[HSE06] AlCoIrHf [F-43m]: enthalpy of formation = -1.00 eV atom⁻¹
[rVV10] P4Se3 [R-3m]: enthalpy of formation = 0.12 eV atom⁻¹
[PBEsol] SiO2 [Ibam], -3.6% biaxial strain in the (010) plane, other dimensions held (remark: without LO-TO splitting): highest phonon wavenumber at q = 0 (without LO–TO splitting) = 1225 cm^-1; vs lab value: unstrained SiO2 (P42/mnm): highest zone-centre phonon 966.2 cm⁻¹ (Raman)
[PET-OMat-S (machine-learned potential)] CsCl-type VFe, -1% biaxial strain parallel to (001): strain energy = 1.016 meV per atom, average in-plane normal stress (+ tensile, − compressive) = -1.483 GPa
[PBEsol] CaMgSi (calcium magnesium silicide) [P63mc]: enthalpy of formation = -0.40 eV atom⁻¹
[PBEsol] Cd4Zn2Se3STe2 [C2] (remark: without LO-TO splitting): highest phonon wavenumber at q = 0 (without LO–TO splitting) = 263 cm^-1
[HSE06] RhRuBa2Ge2 [P-4m2], uniaxially strained by -1% along [100]: average DOS within approximately ±0.2 eV of the Fermi level = 0.694 states/eV per atom, strain energy = 0.985 meV per atom, uniaxial stress σ (positive in tension) = -1.076 GPa
[r2SCAN+rVV10] PbSH2 [Cm] (remark: doubtful: it relaxed to a cell whose proportions differ from the given one's by over 8%): calculated direct band gap = 2.683 eV
[r2SCAN] GaInSc4N6 [C2/m]: enthalpy of formation = -1.43 eV atom⁻¹
[vdW-DF2] ordered Sn1.5Si0.5C3 [R3m]: average DOS within approximately ±0.2 eV of the Fermi level = 0.098 states/eV per atom
[PBEsol] LiBa4CuC2O10 [I-42m] (remark: without LO-TO splitting): highest phonon wavenumber at q = 0 (without LO–TO splitting) = 1443 cm^-1
[r2SCAN] FeV2NbTi2 [C2/m], ε_biax = -4.5% in the (100) plane, all other strains zero: mean NN distance = 2.487 Å, shortest Ti nearest-neighbour distance = 2.719 Å, d_max from Ti to its first coordination shell = 3.052 Å